With DFT-PBEsol, we obtain for MnPtNi6 (space group Fm-3m) (-1.2% biaxial strain parallel to (111)) a lattice constant a of 7.087 Å, a crystal density of 11.24 g/cc, an average distance from each atom to its closest neighbor of 2.490 Å, a shortest Pt–neighbor distance in the first coordination shell of 2.490 Å, a distance from platinum to the furthest atom in its first coordination sphere of 2.522 Å and a (111) out-of-plane strain of 0.697 %.
With DFT-PBEsol, we obtain for Zn4Te3S (space group Cm) (ε_[010] = +3%, uniaxial) a lattice constant a of 15.33 Å, a b of 4.293 Å, a lattice parameter c of 7.107 Å, a crystal density of 5.411 g/cc, an average distance from each atom to its closest neighbor of 2.486 Å and a shortest S–neighbor distance in the first coordination shell of 2.363 Å.
Calculations on Au2GeS3 (space group Cc) with DFT-PBEsol yield a lattice constant a of 6.738 Å, a b of 11.94 Å, a lattice parameter c of 6.655 Å, a crystal density of 7.225 g/cc, an average distance from each atom to its closest neighbor of 2.274 Å and a cell angle beta (conventional cell) of 105.0 deg.
With DFT (r2SCAN), we obtain for LiSbSe2 (space group Fddd) a lattice constant a of 7.996 Å, a b of 8.004 Å, a lattice parameter c of 11.52 Å, a crystal density of 5.162 g/cc and an average distance from each atom to its closest neighbor of 2.829 Å.
With DFT (r2SCAN), we obtain for Pb2FeNbO6 (space group P4/mmm) (-1.6% biaxial strain parallel to (001)) a lattice constant a of 3.923 Å, a lattice parameter c of 8.208 Å, a crystal density of 8.666 g/cc, an average distance from each atom to its closest neighbor of 2.106 Å, a shortest Fe–neighbor distance in the first coordination shell of 1.961 Å and a distance from iron to the furthest atom in its first coordination sphere of 2.112 Å. Experimentally, unstrained PbNb0.5Fe0.5O3 (alloy, rhombohedral perovskite, R3m) has a density of 8.47 g/cm³ (ceramic, 298 K, X-ray density, X-ray diffraction).
With DFT-PBE, we obtain for GaAlN2 (space group P3m1) a lattice constant a of 3.174 Å, a lattice parameter c of 5.146 Å, a crystal density of 4.614 g/cc, an average distance from each atom to its closest neighbor of 1.923 Å, a shortest Al–neighbor distance in the first coordination shell of 1.910 Å and a distance from aluminum to the furthest atom in its first coordination sphere of 1.922 Å.
Calculations on orthorhombic zinc silicon nitride (ε_[100] = +0.5%, uniaxial) with DFT (r2SCAN) yield a lattice constant a of 5.264 Å, a b of 6.246 Å, a lattice parameter c of 5.022 Å, a crystal density of 4.887 g/cc, an average distance from each atom to its closest neighbor of 1.814 Å and a shortest N–neighbor distance in the first coordination shell of 1.735 Å. Measurements on ZnSiN2 (Pna21) find a = 5.246, b = 6.28, c = 5.022 Å (powder XRD, on the paper's own axes).
With DFT-PBEsol, we obtain for Zr4HfO10 (space group R-3m) (pressurized to 4 GPa) a lattice constant a of 3.560 Å, a lattice parameter c of 43.60 Å, a crystal density of 7.322 g/cc, an average distance from each atom to its closest neighbor of 2.177 Å, a shortest Hf–neighbor distance in the first coordination shell of 2.167 Å and a distance from hafnium to the furthest atom in its first coordination sphere of 2.177 Å.
Calculations on TiMo2VTe8 (space group Pm) (-2.4% biaxial strain in the (001) plane) with PBE+D3(BJ) yield a lattice constant a of 6.279 Å, a b of 3.358 Å, a lattice parameter c of 13.29 Å, a crystal density of 7.789 g/cc, an average distance from each atom to its closest neighbor of 2.706 Å and a shortest Te–neighbor distance in the first coordination shell of 2.652 Å.
With DFT-PBEsol, we obtain for SnSi3O8 (space group C2) (pressurized to 9 GPa) a lattice constant a of 6.408 Å, a b of 6.245 Å, a lattice parameter c of 6.752 Å, a crystal density of 4.068 g/cc, an average distance from each atom to its closest neighbor of 1.651 Å and a shortest Si–neighbor distance in the first coordination shell of 1.612 Å.
With DFT-PBEsol, we obtain for CdZn3Se4 (space group Pm) a lattice constant a of 6.658 Å, a b of 4.043 Å, a lattice parameter c of 7.040 Å, a crystal density of 5.472 g/cc, an average distance from each atom to its closest neighbor of 2.458 Å and a cell angle beta (conventional cell) of 90.06 deg.
With DFT-PBEsol, we obtain for Ti2MoN3 (space group P-3m1) (pressurized to 20 GPa) a lattice constant a of 2.899 Å, a lattice parameter c of 7.368 Å, a crystal density of 7.235 g/cc, an average distance from each atom to its closest neighbor of 2.064 Å, a shortest N–neighbor distance in the first coordination shell of 2.047 Å and a distance from nitrogen to the furthest atom in its first coordination sphere of 2.124 Å.